DFT results

| Formula | Space group | System | observed | Functional | Remark | Result |
|---|---|---|---|---|---|---|
| CdSeSn2Te2 | P3m1 | in the unit cell of Sn2GeSeTe2 | - | DFT-PBEsol | - | elastic stiffness coefficient c44 25.59 GPa; Poisson's ratio ν_H in the Hill approximation 0.328; longitudinal sound velocity v_l (polycrystalline) 3.484 km s⁻¹; S-wave velocity of the polycrystalline material 1.761 km s⁻¹; θ_D from elastic constants 193.9 K |
| Ag2S | Fm-3m | - | - | PBEsol+D3(BJ) | without LO-TO splitting | maximum zone-center phonon frequency (no LO-TO splitting) 115 1/cm |
| CaO6PbSn2 | Pmm2 | - | - | DFT-r2SCAN | - | volume 13 Å3/atom |
| GaLiS4V | Imma | +2% (100) biaxial strain | - | SevenNet-l3i5 (machine-learned potential) | - | volume 19 Å3/atom |
| HfNbO8Zr2 | Pmm2 | - | - | MACE-MPA-0 (machine-learned potential) | without LO-TO splitting | maximum zone-center phonon frequency (no LO-TO splitting) 646 1/cm |
| Cl6CoMnTl2 | P-3m1 | - | - | PET-OMat-S (machine-learned potential) | - | ΔH_f -1.1 eV atom⁻¹ |
| Cd2Mg3S3Se2 | R3m | - | - | DFT-r2SCAN | - | calculated bandgap 2.4 eV |
| vacancy-ordered double perovskite Rb2SnBr6 | Fm-3m | at 2 GPa | - | DFT-PBEsol | - | volume 30 Å3/atom |
| OSn | Pmn2_1 | +2.4% biaxial (010) strain at constant perpendicular cell length | - | rVV10 | - | lowest ω_opt(Γ) (< 0 if imaginary) 94.29 1/cm |
| CrNb3O8 | Immm | - | - | SevenNet-l3i5 (machine-learned potential) | - | lowest ω_opt(Γ) (< 0 if imaginary) 82.57 1/cm |
| δ-GaSe | P63mc | - | GaSe (P-6m2): bulk modulus 35.5 GPa (synchrotron X-ray diffraction in a diamond anvil cell) | PBE+D3(BJ) | - | B_0 32 GPa |
| CrW | Cmmm | - | - | DFT (LDA) | - | volume 13 Å3/atom |
| GePdPt | I-4m2 | - | - | r²SCAN+rVV10 | - | electronic DOS in a window of about ±0.2 eV centered on the Fermi energy 0.262 states/eV per atom; mean Fermi speed 10.34 10⁵ m/s |
| WS2 | P63/mmc | +2.4% biaxial strain in the (0001) plane | WS2 (P63/mmc): highest zone-centre phonon 438 cm⁻¹ (at 300 K, by infrared reflectance, on a pressed pellet) | PET-MAD-S 1.6+D3(BJ) (machine-learned potential) | without LO-TO splitting | maximum zone-center phonon frequency (no LO-TO splitting) 426 1/cm |
| GaInPSb | R3m | - | - | DFT-PBEsol | - | crystal density 5.204 g/cm^3; mean distance to the closest neighbouring atom 2.476 Å; length of lattice vector a 4.239 Å; lattice constant c 20.75 Å; mean distance between the phosphorus site and the 4 closest atoms 2.523 Å |
| rhombohedral Ba2BiO6Ta | - | -1% (0001) biaxial strain | - | DFT-PBEsol | - | E_strain 2.267 meV/atom; ⟨σ_∥⟩ (tension positive) -2.317 GPa |
| Gd2CrSbO7 | Imma | - | Gd2CrSbO7 (alloy, Fd-3m): saturation moment per atom 1.527 μB (1.8 K, magnetisation isotherm) | PBE+U | - | magnetization M 1.5 μB/atom |
| Mg2FeH6 | Fm-3m | - | volume 7.38 Å³/atom (diffraction) | DFT-PBEsol | - | volume 7 Å3/atom |
| AlN | P6_3/mmc | at a pressure of 2 GPa | AlN (graphite-like (g-AlN), P63/mmc): a = 3.08 Å (film, few-monolayer epitaxial layer on nitrided Si(111)); AlN (phase not stated) at ambient pressure: density 3.26 g/cm³ (298 K, hexagonal) | rev-vdW-DF2 | - | length of lattice vector a 3.115 Å; lattice constant c 6.828 Å; crystal density 2.373 g/cm^3; mean distance to the closest neighbouring atom 1.798 Å |
| AlBe | P-6m2 | at a pressure of 6 GPa | - | DFT (LDA) | - | change in cell volume -5.322 % |
| PbSi5C3Ge3 | P3m1 | - | - | PET-OMAD-S (machine-learned potential) | without LO-TO splitting | maximum zone-center phonon frequency (no LO-TO splitting) 759 1/cm |
| CuRbTe | P4/nmm | +1% biaxial (001) strain at constant perpendicular cell length | - | PET-OMAD-S (machine-learned potential) | without LO-TO splitting | maximum zone-center phonon frequency (no LO-TO splitting) 130 1/cm |
| Br3CrIn | P2_1/c | - | - | DFT-PBEsol | - | ΔH_f -0.7 eV atom⁻¹ |
| AlBN2 | C2/m | - | - | rev-vdW-DF2 | - | length of lattice vector a 26.23 Å; b-axis length 2.755 Å; lattice constant c 5.013 Å; crystal density 2.443 g/cm^3; mean distance to the closest neighbouring atom 1.540 Å; conventional unit-cell parameter β 98.89 deg |
| Al2AsGa2Sb3 | R3m | -1.5% uniaxial strain parallel to [0001] | - | DFT-r2SCAN | - | m_h* (harmonic average over directions) 0.140 m0 |
| MoN2Ta | P-6 | +3% strain along the [11-20] axis, no transverse cell relaxation | - | DFT-PBEsol | - | calculated bandgap 0.0 eV |
| CoGe2Ni | Pmn2_1 | [001]–[010] shear strain: +4.5% | - | DFT-PBEsol | - | electronic DOS in a window of about ±0.2 eV centered on the Fermi energy 0.382 states/eV per atom; E_strain 10.42 meV/atom; shear stress τ 5.719 GPa |
| CuS3Ta | Pnma | -2.25% uniaxial strain parallel to [001] | unstrained CuS3Ta (Pnma): volume 19.80 Å³/atom (diffraction) | DFT-PBEsol | - | volume 19 Å3/atom |
| ordered Sn0.5Ge0.5Se | Pmn2_1 | +1.2% (010) biaxial strain | - | HSE06@PBE | - | calculated smallest valence-to-conduction band gap at the same k-point 1.331 eV |
| Hf3TiO8 | Amm2 | - | - | DFT-r2SCAN | - | volume 11 Å3/atom |
| Co7GeSi | P3m1 | at a pressure of 3 GPa | - | PET-OMat-S (machine-learned potential) | - | volume 11 Å3/atom |
| cubic Br6K2Sn | - | - | - | DFT-PBEsol | - | volume 32 Å3/atom |